First-principles data

formula; symmetry; case; observed; theory; remark; calculated band gap [eV]
ordered PbCdS₁.₅Te₀.₅; Cm; +1.6% uniaxial strain along [010], other dimensions held; -; PBE0; doubtful: the step to a band edge, which was taken from another method's bands, may not hold here; 2.08
beta-InSe; -; -1% uniaxial strain along [11-20]; unstrained InSe (P63/mmc): band gap = 1.27 eV (300 K, optical absorption); rVV10; doubtful: the gap is so narrow that the bands may be crossed or inverted; 0.03
3C-AlN; -; +1% biaxial strain in the (001) plane; unstrained AlN (zinc blende, F-43m): band gap = 5.34 eV (indirect); optB88-vdW; -; 3.36
Ga₂ZnY; P4/mmm; -; -; r²SCAN; -; 0.00
Mg2SeTe; P3m1; -1.5% biaxial strain in the (0001) plane, other dimensions held; -; GW (G0W0@PBEsol); -; 3.06
beta-NbNO; -; -; NbNO (P21/c): band gap = 2.1 eV (film); HSE06; -; 2.76
Mo4Pt3Ir; Cmm2; -; -; r2SCAN+rVV10; -; 0.00
Ti3Mo2; R-3m; +2% biaxial strain in the (0001) plane, other dimensions held; -; optB88-vdW; -; 0.00
MnFeInGa; Pmmm; -3% biaxial strain in the (010) plane, other dimensions held; -; PBEsol+DMFT; -; 0.00
Au₃Rb₂CsSb₂; R3̄m; on the lattice of CsRb2Au3As2; -; MS0; -; 1.13
ordered Sr₀.₇₅Ba₀.₂₅O; Pm3̄m; -; -; LDA; -; 2.34
ordered In₀.₂₅Al₀.₇₅Sb; Pmm2; -; -; HSE06; -; 1.45
CoIrV; P6₃/mmc; -; -; PBEsol+SOC; -; 0.00
In₂AgPSe₂; I4̄m2; -; -; CAM-B3LYP; -; 3.49
cubic AlPt₃; -; -1.5% uniaxial strain along [111]; -; HSE06; -; 0.00
ZrV₃S₅Te₃; P3m1; on the lattice of Hf3ZrS5Te3; -; HSE12s; -; 0.00